Calculated properties

Within PET-MAD-S 1.6 (machine-learned potential), VTaS5 (space group I4mm) (remark: without LO-TO splitting) is found to have a highest phonon wavenumber at q = 0 (without LO–TO splitting) of 465 cm^-1.

InCuF4 (space group C2/m) (-2.4% (001) biaxial strain, out-of-plane dimension fixed) was studied in PET-OMat-S+D3(BJ) (machine-learned potential) (remark: without LO-TO splitting), where its highest phonon wavenumber at q = 0 (without LO–TO splitting) equals 461 cm^-1.

Within DFT-PBE, MoHfN2 (space group P-6m2) ((0001)-plane biaxial strain: -3%) (remark: without LO-TO splitting) is found to have a highest phonon wavenumber at q = 0 (without LO–TO splitting) of 683 cm^-1.

Within DFT-PBE, TaGe (space group P63/mmc) (remark: without LO-TO splitting) is found to have a highest phonon wavenumber at q = 0 (without LO–TO splitting) of 292 cm^-1.

Within SevenNet-l3i5 (machine-learned potential), CuInSe2 (space group P-4m2) (remark: without LO-TO splitting) is found to have a highest phonon wavenumber at q = 0 (without LO–TO splitting) of 196 cm^-1. When CuInSe2 (I-42d) is measured, the highest zone-centre phonon is 212 cm⁻¹ (unpolarised far-infrared reflectivity).

EuGaAl3 (space group I-4m2) was studied in SevenNet-l3i5 (machine-learned potential) (remark: without LO-TO splitting), where its highest phonon wavenumber at q = 0 (without LO–TO splitting) equals 352 cm^-1.

An atomically thin sheet of WS2 (under an in-plane biaxial strain of +1%) was studied in PET-MAD-S 1.6 (machine-learned potential) (remark: without LO-TO splitting), where its highest phonon wavenumber at q = 0 (without LO–TO splitting) equals 411 cm^-1.

Sr2KAsI2 (space group P-6m2) was studied in DFT-PBE (remark: without LO-TO splitting), where its highest phonon wavenumber at q = 0 (without LO–TO splitting) equals 171 cm^-1.

hcp Os ((11-20)-plane biaxial strain: +3%) was studied in SevenNet-l3i5 (machine-learned potential) (remark: without LO-TO splitting), where its highest phonon wavenumber at q = 0 (without LO–TO splitting) equals 169 cm^-1.

SnHfCaPbO6 (space group F-43m) was studied in DFT-PBEsol (remark: without LO-TO splitting), where its highest phonon wavenumber at q = 0 (without LO–TO splitting) equals 852 cm^-1.

Within DFT-PBE, InScYN3 (space group P3m1) (applied [11-20]–[0001] shear of +3.6%) (remark: without LO-TO splitting) is found to have a highest phonon wavenumber at q = 0 (without LO–TO splitting) of 576 cm^-1.

Within DFT (LDA), GaAlP2 (space group P3m1) (remark: without LO-TO splitting) is found to have a highest phonon wavenumber at q = 0 (without LO–TO splitting) of 443 cm^-1.

Within MACE-MPA-0 (machine-learned potential), an atomically thin sheet of SnO (under an in-plane biaxial strain of -1.6%) (remark: without LO-TO splitting) is found to have a highest phonon wavenumber at q = 0 (without LO–TO splitting) of 408 cm^-1.

Within DFT (LDA), K3Sb (space group Fm-3m) (under 2 GPa) (remark: without LO-TO splitting) is found to have a highest phonon wavenumber at q = 0 (without LO–TO splitting) of 140 cm^-1.

Within MACE-MPA-0+D3(BJ) (machine-learned potential), alpha-GaN ((11-20)-plane biaxial strain: -1.5%) (remark: without LO-TO splitting) is found to have a highest phonon wavenumber at q = 0 (without LO–TO splitting) of 693 cm^-1. Experimentally, unstrained GaN (P63mc) has a highest zone-centre phonon of 692 cm⁻¹ (300 K, inelastic x-ray scattering).

Within MACE-MPA-0 (machine-learned potential), NbYO4 (space group P21/c) (remark: without LO-TO splitting) is found to have a highest phonon wavenumber at q = 0 (without LO–TO splitting) of 769 cm^-1. Experimentally, NbYO4 (M fergusonite (monoclinic), C2/c) has a highest zone-centre phonon of 832 cm⁻¹ (Raman-active modes only, Raman spectroscopy).

Mo2Nb (space group P-3m1) ((0001)-plane biaxial strain: +3.6%) was studied in PET-OMAD-S (machine-learned potential) (remark: without LO-TO splitting), where its highest phonon wavenumber at q = 0 (without LO–TO splitting) equals 209 cm^-1.

Within DFT-PBEsol, AlGa2As2Sb (space group Imm2) (uniaxial strain ε = -0.75% along [100]) (remark: without LO-TO splitting) is found to have a highest phonon wavenumber at q = 0 (without LO–TO splitting) of 358 cm^-1.

Within PET-MAD-S 1.6 (machine-learned potential), HfGaP2F (space group P-6m2) (remark: without LO-TO splitting) is found to have a highest phonon wavenumber at q = 0 (without LO–TO splitting) of 424 cm^-1.

antifluorite Li2O was studied in DFT-PBE (remark: without LO-TO splitting), where its highest phonon wavenumber at q = 0 (without LO–TO splitting) equals 522 cm^-1. In experiments on it, the highest zone-centre phonon is 520 cm⁻¹ (antifluorite, powder, Raman spectroscopy).

Within DFT (LDA), CuAu-type BiLi (remark: without LO-TO splitting) is found to have a highest phonon wavenumber at q = 0 (without LO–TO splitting) of 269 cm^-1.

Cd3BeO4 (space group Cm) was studied in MACE-MPA-0 (machine-learned potential) (remark: without LO-TO splitting), where its highest phonon wavenumber at q = 0 (without LO–TO splitting) equals 690 cm^-1.

rock-salt TiN (space group Fm-3m) ((110)-plane biaxial strain: +1%) was studied in PET-OMAD-S (machine-learned potential) (remark: without LO-TO splitting), where its highest phonon wavenumber at q = 0 (without LO–TO splitting) equals 530 cm^-1.

zinc-blende ZnS (space group F-43m) (-3.6% biaxial strain in the (001) plane) was studied in DFT-PBE (remark: without LO-TO splitting), where its highest phonon wavenumber at q = 0 (without LO–TO splitting) equals 285 cm^-1. When unstrained ZnS (F-43m) is measured, the highest zone-centre phonon is 277 cm⁻¹ (Raman scattering at room temperature).

Within SevenNet-l3i5+D3(BJ) (machine-learned potential), orthorhombic Ti2La2O7 (space group Cmc21) (-1.5% (010) biaxial strain, out-of-plane dimension fixed) (remark: without LO-TO splitting) is found to have a highest phonon wavenumber at q = 0 (without LO–TO splitting) of 798 cm^-1.

TaScO4 (space group C2/c) was studied in DFT-PBEsol (remark: without LO-TO splitting), where its highest phonon wavenumber at q = 0 (without LO–TO splitting) equals 804 cm^-1.

Within DFT (LDA), Ba2PCl (space group R-3m) (uniaxial strain ε = +4.5% along [1-100]) (remark: without LO-TO splitting) is found to have a highest phonon wavenumber at q = 0 (without LO–TO splitting) of 214 cm^-1.

Mn3SeTe2 (space group Imm2) was studied in SevenNet-0 (machine-learned potential) (remark: without LO-TO splitting), where its highest phonon wavenumber at q = 0 (without LO–TO splitting) equals 201 cm^-1.

VTiN2 (space group Pmm2) was studied in DFT-PBEsol (remark: without LO-TO splitting), where its highest phonon wavenumber at q = 0 (without LO–TO splitting) equals 614 cm^-1.

Within SevenNet-l3i5 (machine-learned potential), ZnSiPSb (space group I212121) (remark: without LO-TO splitting) is found to have a highest phonon wavenumber at q = 0 (without LO–TO splitting) of 399 cm^-1.

Au2Sr (space group P6/mmm) ((0001)-plane biaxial strain: -0.5%) was studied in PBE+D3(BJ) (remark: without LO-TO splitting), where its highest phonon wavenumber at q = 0 (without LO–TO splitting) equals 132 cm^-1.

Within DFT-r2SCAN, Th2N2Se (space group I4/mmm) (remark: without LO-TO splitting) is found to have a highest phonon wavenumber at q = 0 (without LO–TO splitting) of 568 cm^-1.